Calculated properties

HSE gives Rb2LiTiCl6 (P-3m1) a largest local magnetic moment (spin contribution) of 0.865 Bohr magnetons.
HSE12s gives NpOS (P4/nmm) a largest local magnetic moment (spin contribution) of 2.730 Bohr magnetons.
GGA-PBEsol predicts that the (111) face of Br6Cs2U (Fm-3m) (12.7 Å slab) has a largest local magnetic moment (spin contribution) of 2.086 Bohr magnetons.
r2SCAN+rVV10 predicts that Co3C2Se2O10 (C2/m) has a largest local magnetic moment (spin contribution) of 2.642 Bohr magnetons.
r2SCAN+D3(BJ)-ATM predicts that the (001) face of CsSe2V (C2/c) (10.6 Å slab) has a largest local magnetic moment (spin contribution) of 1.943 Bohr magnetons.
When NiTiO3 (R-3) is measured, the ordered moment is 2.3 μB (for Ni, neutron diffraction). MS1 gives ilmenite NiTiO3 (R-3) (remark: not the ground state) a largest local magnetic moment (spin contribution) of 1.668 Bohr magnetons.
r²SCAN gives Ag2GeMnS4 (I-4) a largest local magnetic moment (spin contribution) of 4.305 Bohr magnetons.
r2SCAN+rVV10 gives K2NiO2 (I4/mmm) a largest local magnetic moment (spin contribution) of 1.325 Bohr magnetons.
Measurements on MnGa2Se4 (I-4) find an ordered moment of 4.8 μB (for Mn, neutron powder diffraction at 4.2 and 3 K). GGA-PBEsol gives MnGa2Se4 (I-4) a largest local magnetic moment (spin contribution) of 4.185 Bohr magnetons.
MS1 predicts that the (100) face of FOV (Pnma) (10.5 Å slab) has a largest local magnetic moment (spin contribution) of 1.926 Bohr magnetons.
DFT-LDA gives Cl3CuRb (C2/c) (remark: doubtful: the moment doesn't fit the electron count, so bands are partly filled on this k-mesh) a largest local magnetic moment (spin contribution) of 0.392 Bohr magnetons.
AM05 gives the (10-10) face of FeMo2O8Rb (P-3) (14.8 Å slab) (remark: not the ground state) a largest local magnetic moment (spin contribution) of 3.966 Bohr magnetons.
DFT-LDA predicts that a sheet of MnPtSe4 (C2/m) (1 layer) (remark: not the ground state) has a largest local magnetic moment (spin contribution) of 2.968 Bohr magnetons.
GGA-PBEsol predicts that a neutral H-site vacancy (V_H) (site 2 of 2) in AlCsF4H4O2 (C2/c) (periodic cell with 24 atoms) (remark: doubtful: differences from other cells or methods may come from unequal k-meshes, smearings or other settings) has a largest local magnetic moment (spin contribution) of 0.372 Bohr magnetons.
r²SCAN predicts that the (010) surface of NaTmS2O8 (P21/m) (6.9 Å film) has a largest local magnetic moment (spin contribution) of 1.877 Bohr magnetons.
DD-r2SCANH predicts that CsRbNiCl5 (Imm2) has a largest local magnetic moment (spin contribution) of 1.209 Bohr magnetons.
HSE gives Cd4FeOSe4 (I-4) a largest local magnetic moment (spin contribution) of 3.553 Bohr magnetons.
GGA-PBEsol gives P on the O site (P_O) (2-fold site) in CdNaO4V (Cmcm) (sublattice concentration 1/16) (remark: doubtful: the result may have an error that comes from the set-up or the analysis) a largest local magnetic moment (spin contribution) of 0.421 Bohr magnetons.
GGA-PBEsol predicts that BrNdO (P4/nmm) has a largest local magnetic moment (spin contribution) of 2.897 Bohr magnetons.
HSE03 gives the (11-20) face of GeNiO3 (R-3) (9.9 Å slab) a largest local magnetic moment (spin contribution) of 1.751 Bohr magnetons.
HSE12 gives K2OsBr6 (C2/m) a largest local magnetic moment (spin contribution) of 1.522 Bohr magnetons.
r²SCAN gives a neutral As-site vacancy (V_As) in ordered Rb0.5Na2.5As (Immm) (periodic cell with 32 atoms) a largest local magnetic moment (spin contribution) of 0.047 Bohr magnetons.
DFT-LDA predicts that CuO3Si (Pmma) (remark: not the ground state) has a largest local magnetic moment (spin contribution) of 0.621 Bohr magnetons.
GGA-PBEsol gives N substituting for O (2-fold site) in NaInGe2O6 (C2/c) (1 in 24) (remark: doubtful: two programs disagree under PBEsol) a largest local magnetic moment (spin contribution) of 0.599 Bohr magnetons.